Simulation summary

Q: What does HSE06 hybrid DFT give for TiRh2Al3 (No. 123) (+0.75% biaxial strain in the (001) plane)?
A: The lowest zone-center optical phonon frequency (negative if imaginary) is 115.6 1/cm.

In the lab, KMgBi (P4/nmm) at ambient pressure shows a thermal conductivity of 3.4 W/(m K) (single crystal, in the basal plane, 300 K, steady-state heater and sink) and a thermal conductivity of 0.929 W/(m K) (single crystal, along c, 300 K, steady-state heater and sink).
Q: What does DFT (PBEsol) give for KMgBi (P4/nmm) (at 2 GPa)?
A: The lowest zone-center optical phonon frequency (negative if imaginary) is 56.32 1/cm, the orientation-averaged phonon thermal conductivity at 300 K is 4.014 W/(m·K), the κL (⊥ c, 300 K) is 5.090 W/(m·K), the κL,c(300 K) is 1.861 W/(m·K) and the average lattice thermal conductivity of the isotopically pure crystal at 300 K is 4.084 W/(m·K).

Task: estimate the r2SCAN meta-GGA result for ordered LaCoGe0.5Si0.5 (No. 99).
Answer: lowest zone-center optical phonon frequency (negative if imaginary) 92.41 1/cm

Task: estimate the r2SCAN meta-GGA result for Hf3NbN3 (No. 160).
Answer: lowest zone-center optical phonon frequency (negative if imaginary) 65.79 1/cm